Calculated properties

MgSiN2 (magnesium silicon nitride) (R3m, rhombohedral) by PET-OMat-S+D3(BJ) (machine-learned potential) -> bulk modulus K 158 GPa [expt.: MgSiN2 (Pna21): bulk modulus = 184 GPa (powder)]
TiVO4 (I-4m2), (100) surface, 7.5 Å film by PBE -> average DOS within approximately ±0.2 eV of the Fermi level 0.350 states/eV per atom, electron spin polarization in an energy window around E_F 73.02 %, highest spin moment of any atom 1.051 μ_B
Sc1 Zn3(0001) surface (P6_3/mmc, hexagonal), 8.6 Å thin film by PBEsol -> average DOS within approximately ±0.2 eV of the Fermi level 0.413 states/eV per atom
ZrSn2GeO8 (I-4) by PBEsol -> electron band mass 0.28 m_0
La1 N2 O1 Ta1 (Fmmm, orthorhombic), C_N center (6-fold site), C doping level: 6.25% by PBEsol (remark: doubtful: the moment doesn't fit the electron count, so bands are partly filled on this k-mesh) -> M_tot per cell 0.778 μ_B, highest spin moment of any atom 0.169 μ_B
TaVO5 (P21/m), sheet, 1 layer by MACE-MPA-0+D3(BJ) (machine-learned potential) -> energy of cleavage 0.36 J/m²
chalcopyrite silver indium selenide, Zn_Ag center, Zn doping level: 25% by PBEsol -> calculated HOMO-LUMO energy gap ΔE_HL 0.000 eV
Ge4 Hf1 O16 Si2 Sn1 (C2/m, monoclinic) by MACE-MPA-0 (machine-learned potential) -> bulk modulus K 215 GPa
CdI2-type palladium ditelluride, B_i (q = 0) center, Te-rich limit, 27-atom supercell by r²SCAN -> E_f 2.20 eV
ordered InSe0.5S0.5 (R3m, rhombohedral), atomically thin sheet, 2 monolayers by PBE0@PBE -> calculated minimum direct energy gap 2.549 eV
Sb4AsTe4Br, neutral Te vacancy (site 1 of 4) in a sheet, 20-atom cell by HSE06@PBE (remark: doubtful) -> CBM depth below vacuum 4.99 eV
Al2 Co1 (P-3m1, trigonal), Al_Co (q = 0) center, Al-rich limit, 27-atom supercell by rSCAN (remark: doubtful: it includes the strain energy of another functional's geometry) -> E_f 0.02 eV